Calculated properties

When NiAs-type magnesium telluride (biaxially strained by +3% in the (11-20) plane) is calculated with AM05, the strain energy E_s is 12.42 meV atom⁻¹ and the mean in-plane normal stress in the tension-positive convention is 2.498 GPa.

We ran DFT-r2SCAN on OsO2 in P42/mnm (+5.4% shear strain between [110] and [001]) and found that its ρ(300 K) is 21.9 uOhm cm. When unstrained OsO2 (P42/mnm) is measured, the resistivity is 22.4 μΩ cm (single crystal, 295 K).

When LiLu2RuO6 in P21/c is calculated with LAK (remark: doubtful: it includes the strain energy of another functional's geometry), the formation energy is -2.77 eV atom⁻¹.

We ran DFT-HSE06 on BiAg3Se4 in I-42m, no. 121 and found that its V/N is 28.7 A^3/atom.

We ran DFT-HSE06 on ZnAgZr2 in P4/mmm, no. 123 and found that its V/N is 19.3 A^3/atom.

When Zn3Cd3S2Te4 in Cm, no. 8 (biaxially strained by +0.5% in the (001) plane) is calculated with DFT-PBEsol, the lowest Γ-point phonon frequency excluding acoustic modes (imaginary reported as negative) is 21.92 cm⁻¹.

When PbGe2SeTe2 in P3m1 is calculated with r2SCAN+rVV10, the formation energy is -0.22 eV atom⁻¹.

We ran MS-PBEl on AuNb2C in P63/mmc, no. 194 and found that its V/N is 14.8 A^3/atom.

When GaPbCsCl6 in P312, no. 149 (fixed CsPbInCl6 cell) is calculated with DFT-PBEsol (remark: without LO-TO splitting), the highest-frequency Γ mode without LO–TO splitting is 260 cm⁻¹.

We ran DFT-r2SCAN on SnGaYMg in Pmmm, no. 47 and found that its cell length a is 4.286 Å, its cell parameter along the b axis is 4.513 Å, its unit cell dimension c is 4.633 Å, its mass density is 5.590 g/cm^3 and its average nearest-neighbor distance ⟨d_NN⟩ is 3.112 Å.

When CaKRbH4 in I4mm, no. 107 ([001]–[100] shear strain: +5.4%) is calculated with DFT-HSE06, the calculated electronic band gap is 4.35 eV.

We ran DFT-PBEsol on InNaSe2 in I-42d, no. 122 and found that its static ε_r is 8.7.